DFT results

crystal, space group, system, method, remark, calculated E_g [eV], experiment
rhombohedral Cd5Zn2Se3Te4, No. 160, -, r2SCAN, -, 0.64, -
triclinic C16H10HgN4O2, No. 2, external pressure of 1.5 GPa, HSE06+D3(BJ), -, 2.49, -
tetragonal CaTiO3 perovskite, -, under +2.25% shear between [100] and [001], r²SCAN0, -, 4.87, unstrained CaTiO3 (Pnma): band gap 3.4 eV (single crystal)
monoclinic AlNbO4, C2/m, +4.5% shear strain between [100] and [010], PBEsol+DMFT, -, 4.90, -
tetragonal LaAu4Sn3, No. 123, -, r²SCAN+D3(BJ)-ATM+SOC, -, 0.00, -
orthorhombic In3B2PAs4, No. 44, -, HSE06, doubtful, 0.40, -
trigonal NbW3SSe7, No. 156, external pressure of 4.5 GPa, LAK, -, 0.00, -
orthorhombic CsPbBr3, Pnma, -0.8% uniaxial strain along [010], rSCAN, -, 3.29, -
orthorhombic BeAu2GeSe4, No. 40, -, HSE12s, -, 0.00, -
trigonal VNi4Si5, No. 156, -, HSE06, -, 0.00, -
tetragonal Ta4Cu, No. 87, -, r2SCAN, -, 0.00, -
ZnInPTe, R3m, on the lattice of ZnInPSe, N12, -, 1.15, -
Pb3ZnS2Te2, P3m1, -, HSE06, -, 1.47, -
RuRhCo2Al4, I4/mmm, -, HSE12s, -, 0.00, -
triclinic In3Ga3NP4As, No. 1, under biaxial strain of +1.5% in the (010) plane, r²SCAN0, -, 1.70, -
trigonal SnPt2S2Se4, No. 156, -, vdW-DF, -, 0.00, -
tetragonal AuGaTeSe, No. 99, -, rev-vdW-DF2, -, 0.00, -
wurtzite-derived Mg2PN3, -, under biaxial strain of -2.4% in the (100) plane, DD-r²SCANH, -, 6.36, "unstrained Mg2PN3 (Cmc21): band gap 5.0 eV (powder, diffuse reflectance)"
Rb2KAu3Bi2, R-3m, +3% shear strain between [0001] and [11-20], HSE06, -, 1.46, -
trigonal SnGeSi4, No. 156, -, PBEsol, doubtful: the gap is so narrow that the bands may be crossed or inverted, 0.03, -
cubic TiNiPb, No. 216, keeping the TiPtPb lattice, r²SCAN0, -, 1.07, -
NaBeSb, P4/nmm, on the lattice of NaBeAs, TASK, -, 1.45, -
monoclinic Sr2UCu2S5, No. 12, under uniaxial strain of +3% in the [001] direction, MVS, -, 0.99, -
Na3SbTe4, Cmmm, -, PBEsol, -, 0.00, -